First-principles data

| Crystal | Symmetry | System | Functional | Remark | Result | experimental value |
|---|---|---|---|---|---|---|
| rhombohedral ScInO3 | R32, #155 | - | SCAN | doubtful | harmonic mean of the directional hole effective masses 1.447 m0 | - |
| rhombohedral Os2LiK2O6 | R-3, #148 | - | MACE-MPA-0 (machine-learned potential) | - | volume 14.0 Å³/atom | - |
| orthorhombic Ni5Co5HfCa | Cmm2, #35 | uniaxial strain ε = -2.4% along [010] | PET-OMat-S (machine-learned potential) | - | volume 13.1 Å³/atom | - |
| orthorhombic AuIrLa2Si2 | Imm2, #44 | uniaxial strain ε = -1.5% along [100] | DFT-PBEsol | - | average DOS within approximately ±0.2 eV of the Fermi level 0.670 states/eV per atom; ΔE vs. the undeformed cell 1.459 meV/atom; uniaxial stress (tension positive) -1.437 GPa | - |
| rhombohedral InAlN2 | R-3m, #166 | using the ScInN2 cell parameters | GW (G0W0@PBEsol) | - | calculated energy band gap 1.45 eV | Al0.5In0.5N (alloy, wurtzite, P63mc): optical gap 2.56 eV (film, sputtered on sapphire, degenerate n-type 10^20-10^21 cm-3, Burstein-Moss shifted) |
| Sr2MgWO6 | I4/m | -1% biaxial strain in the (001) plane | DFT (r2SCAN) | without LO-TO splitting | maximum zone-center phonon frequency (no LO-TO splitting) 861 cm^-1 | unstrained Sr2MgWO6 (I4/m): highest zone-centre phonon 857 cm⁻¹ (powder, Raman) |
| rhombohedral SnSi3 | R3m, #160 | uniaxial strain ε = +3% along [0001] | DFT-PBEsol | without LO-TO splitting | maximum zone-center phonon frequency (no LO-TO splitting) 441 cm^-1 | - |
| cubic InAu3 | Pm-3m, #221 | - | DFT-PBEsol | - | heat of formation -0.11 eV atom⁻¹ | - |
| orthorhombic SnBaS3 | Imma, #74 | - | MACE-MPA-0 (machine-learned potential) | - | maximum phonon frequency at Γ (simulation cell) 285.0 cm^-1 | - |
| Ruddlesden-Popper Zr2Ba3S7 | I4/mmm, #139 | - | DFT-PBEsol | - | harmonic mean of the directional hole effective masses 0.764 m0 | - |
| orthorhombic NbTiO4 | Pmma, #51 | -2.25% strain along the [010] axis, no transverse cell relaxation | DFT (r2SCAN) | doubtful: the average over energy may be far from the value at the Fermi level itself, and can even change the other way | average DOS within approximately ±0.4 eV of the Fermi level 0.592 states/eV per atom | - |
| tetragonal PbCu2PAs | P4mm, #99 | pressure: 4 GPa | DFT-PBE | - | volume 20.1 Å³/atom | - |